Formula; Symmetry; System; Theory; Volume [Å³/atom]; observed
HgTe (mercury telluride); No. 216; at 1 GPa; AM05; 34.5; HgTe (F-43m) at ambient pressure: volume 33.70 Å³/atom (diffraction)
4H-SnS2; P63mc; +1.5% biaxial strain in the (0001) plane; r²SCAN+D3(BJ); 23.4; -
BaAsO3; No. 225; -; PBEsol; 12.9; -
ordered Hg0.5Zn0.5Se0.25Te0.75; No. 115; -; r²SCAN; 30.2; -
1T-niobium ditelluride; -; -; rVV10; 27.9; NbTe2 (C2/m): volume 26.20 Å³/atom (diffraction)
ordered Sc0.5In0.5N; No. 156; ε_[1-100] = -4.5%, uniaxial; PBEsol; 14.5; -
CaIn2Zn3; No. 123; -; PET-OMAD-S (machine-learned potential); 20.8; -
LaGaZn; No. 12; -; MACE-MPA-0 (machine-learned potential); 22.8; -
Mg2PtSi; P63/mmc; -; LDA; 16.4; volume 16.73 Å³/atom (diffraction)
GePbSi2C3Sn; Cm; -; PET-OMat-S (machine-learned potential); 16.2; -
C40 vanadium disilicide; -; ε_biax = -1% in the (11-20) plane; HSE06; 12.2; unstrained VSi2 (P6422): volume 12.82 Å³/atom (diffraction)
Ag2HgSnSTe3; No. 8; at 2 GPa; SG4; 28.5; -
HfZrCS; No. 187; -; PET-OMAD-S (machine-learned potential); 14.8; -
Mg2SeTe; R3m; -1.2% biaxial strain in the (0001) plane; PET-OMat-S (machine-learned potential); 30.2; -
ordered IrAsSe0.75S0.25; No. 146; -; r²SCAN; 17.4; -
dhcp palladium; -; ε_[11-20] = -1.6%, uniaxial; HSE12s; 15.1; unstrained Pd (Fm-3m): volume 14.71 Å³/atom (diffraction)
SnSi4Ge2C; No. 6; -; PBEsol; 19.3; -
Hg2At3Br; Cm; -; rVV10; 39.2; -
Rb2KTlBr4; No. 10; -; LDA; 34.8; -
TaTiRu4Rh2; No. 123; -; PET-OMat-S (machine-learned potential); 14.5; -
Rb5AuI4; I4/mmm; +1.5% biaxial strain in the (001) plane; PBEsol; 48.5; -
TiPdNiGa; No. 216; -; OFR2; 13.6; -
Rb2ZrCl6; R-3; -; HSE06+D3; 30.3; Rb2ZrCl6 (Fm-3m): volume 29.29 Å³/atom (diffraction)
K2GeCl6; No. 87; -; r²SCAN; 26.1; -
alpha-cobalt; No. 194; ε_[1-100] = +1%, uniaxial; PET-OMat-S (machine-learned potential); 10.8; unstrained Co (P63/mmc): volume 11.08 Å³/atom (diffraction)
defect chalcopyrite cadmium indium telluride; -; at 1 GPa; r²SCAN; 35.1; CdIn2Te4 (I-4) at ambient pressure: volume 34.10 Å³/atom (diffraction)
double perovskite Ba2ScNbO6; -; -; r²SCAN; 14.0; -
TiMoSiC3; No. 156; -; MS-B86bl; 12.2; -
Au2SbTe; No. 38; -; HSE06; 24.7; -
ordered TlOCl0.5I0.25Br0.25; No. 42; -; SevenNet-0+D3(BJ) (machine-learned potential); 24.1; -
Ga5BAs6; No. 25; -; GFN1-xTB (tight binding); 22.0; -
ScAl2; No. 194; -; PET-OMat-S (machine-learned potential); 18.2; -